Calculated properties

[PBEsol] Pd3Hf (R-3m): energy of formation = -0.9 eV per atom [measured: Pd3Hf (P63/mmc): formation enthalpy = -354 kJ/mol, or -0.917 eV per atom]
[MACE-MPA-0 (machine-learned potential)] Ni2Co4Fe3Si3 (P-3m1): energy of formation = -0.3 eV per atom
[WC] W3VCN3 (P3m1) (remark: doubtful: it includes the strain energy of another functional's geometry): energy of formation = -0.5 eV per atom
[PBE+D3(BJ)] Bi2AlZnCu (Pmmm): energy of formation = 0.3 eV per atom